NiCo2Ga3 in P4/mmm by GGA-PBEsol -> density 9.200 g/cm³, mean distance to the nearest neighbour 2.468 Å, lattice constant a 2.782 Å, lattice constant c 8.996 Å, mean distance from the Ga site to its 8 nearest neighbours 2.473 Å
L21 AlCu₂Ti, ε_[110] = +1.5%, uniaxial by AM05 -> volume 13 Å³/atom; vs experiment: unstrained AlCu2Ti (Fm-3m): volume = 13.66 Å³/atom (diffraction)
Ta2V3Cu in R-3m by r²SCAN -> density of states within about 0.2 eV of the Fermi level 1.118 states/eV per atom
ZnCd3STe3 in R3m by TM -> energy of formation -0.4 eV/atom